Calculated properties

optB88-vdW+U gives EuSn3 [No. 123] a net spin moment of 0.00 Bohr magnetons per atom.

vdW-DF predicts that MgI2 [R-3m] (-1.6% biaxial strain in the (0001) plane) has a volume of 36.0 Å³ per atom. In the lab, unstrained MgI2 (P-3m1) shows a volume of 34.18 Å³/atom (150 K, diffraction).

LAK predicts that TaWN2 [No. 44] (sheared by +4.5% between the [100] and [001] axes) has a density of electronic states g(E) within roughly 0.2 eV on either side of the Fermi level of 0.345 states/eV per atom and a mean Fermi speed of 5.355 10⁵ m/s.

GGA-PBE gives KCo2Hg9 [No. 191] (+1% strain applied along the [1-100] axis) a ⟨ε_⊥⟩ of -0.411 %.

MACE-MPA-0 (machine-learned potential) predicts that TiNiGeSi [Pm] (+1.6% biaxial strain in the (001) plane) has a volume of 14.6 Å³ per atom.

HSEsol gives ilmenite CdTiO3 [R-3] a theoretical band gap E_g of 4.60 eV. In the lab, CdTiO3 (R-3) shows a band gap of 4.0 eV (film, 151.04 nm, UV-Vis transmission).

PBE+D3(BJ) gives sulfur (S) [No. 152] ((11-20) plane strained biaxially by +0.8%) a volume of 24.0 Å³ per atom. In the lab, unstrained S (Fddd) shows a volume of 25.76 Å³/atom (298 K, diffraction).

GGA-PBEsol gives ScAl3O6 [No. 146] an enthalpy of formation of -3.23 eV/atom.